First-principles data

compound  symmetry  system  method  result  experimental value
La2MgNbO6  P21/c  start: r²SCAN  spin-polarised G₀W₀@r²SCAN  E(lowest empty d) − E_CBM (G0W0, r2SCAN starting point) 0.00 eV  -
cubic GeTe  Fm-3m, No. 225  -  r²SCAN+rVV10  calculated band gap 0.14 eV  GeTe (amorphous): optical gap = 0.52 eV (298 K, photon energy where absorption coefficient is 100 cm-1)
rhombohedral LaAlO3  R-3c  -  r²SCAN+rVV10  cell volume per atom 10.8 Å³/atom  volume = 11.05 Å³/atom (diffraction)
Ti4CN3  R-3m, No. 166  -  r2SCAN  cell volume per atom 9.6 Å³/atom  -
Mg4NiRh intermetallic  P6222, No. 180  (11-21) surface, without spin polarization  r²SCAN+rVV10  γ_surf 1.37 J m⁻²  -
CuGa2AsS2  I-4m2, No. 119  -  HSE06 with spin-orbit coupling where it matters, averaged at 300 K, over all directions  avg. m_h* at the HSE06 level 0.67 m_e  -
Ho2Co2Ga intermetallic  Immm, No. 71  -  r2SCAN  cell volume per atom 18.3 Å³/atom  -
NbMo5  Cmmm  -  r2SCAN  E_form -0.06 eV/atom  -